Computed values

At the DFT-PBE level, a sheet of WReS2Se2 (remark: doubtful) shows an ionisation energy of 4.12 eV.
At the MS2 level, titanium diselenide (P-3m1) (fixed TiS2 cell) shows a computed Eg of 0.00 eV. Experiment gives unstrained TiSe2 (1T, normal state (1x1x1), P-3m1) a band gap of 0.07 eV (300 K, earlier equilibrium experiments).
According to DFT-PBE, Ni2HgSi (P4/mmm) (at 8 GPa) has a minimum optical phonon frequency ω_min at the Γ point (imaginary modes negative) of 76.53 cm^-1.
At the MACE-MPA-0 (machine-learned potential) level, Ta2AlC MAX phase (P63/mmc) shows a V/N of 14.4 Å³ per atom.
At the DFT (LDA) level, Pb2GeSe3 (P-3m1) (+1.2% shear deformation between [0001] and [1-100]) shows a computed Eg of 0.00 eV.
According to MACE-MPA-0 (machine-learned potential), antiperovskite Sr3NP (Pm-3m) has a compression modulus of 40 GPa.
According to DFT-PBE, Ta2Co3Ag (R-3m) has an average DOS within approximately ±0.2 eV of the Fermi level of 1.279 states/eV per atom.
At the DFT-r2SCAN level, Sc2LaAlO6 (R3) shows a computed Eg of 4.78 eV.
At the DFT-PBEsol level, NbIr3 (Pm-3m) (at 7.5 GPa) shows an elastic stiffness constant C44 of 289.6 GPa, a ν_VRH of 0.243, a polycrystalline longitudinal elastic wave velocity vl of 5.992 km/s, a polycrystalline transverse sound velocity of 3.491 km/s and a Debye temperature (elastic) of 475.0 K.
At the PBE0@PBE level, BaCaYBiO6 (F-43m) shows a computed Eg of 4.38 eV.
According to DFT-PBE, rock-salt sodium fluoride (Fm-3m) (-2% (111) biaxial strain) has an a-axis length of 4.656 Å, a mass density of 2.766 g/cm^3, a mean nearest-neighbour (NN) spacing of 2.328 Å, a shortest Na–neighbor distance in the first coordination shell of 2.328 Å, a d_max from Na to its first coordination shell of 2.328 Å and a strain along the (111) plane normal of 1.364 %. Experiment gives unstrained NaF (rock salt, Fm-3m) a = 4.615 Å (X-ray diffraction). Experiment gives unstrained NaF (villiaumite, cubic, Fm-3m) a density of 2.79 g/cm³.
At the DFT (LDA) level, CoCu (R-3m) shows an average DOS within approximately ±0.2 eV of the Fermi level of 1.064 states/eV per atom, a mean magnitude of the group velocity on the Fermi surface of 3.253 10⁵ m/s, a spin polarisation in the vicinity of the Fermi level of -65.46 % and a largest local magnetic moment (spin contribution) of 1.551 μ_B.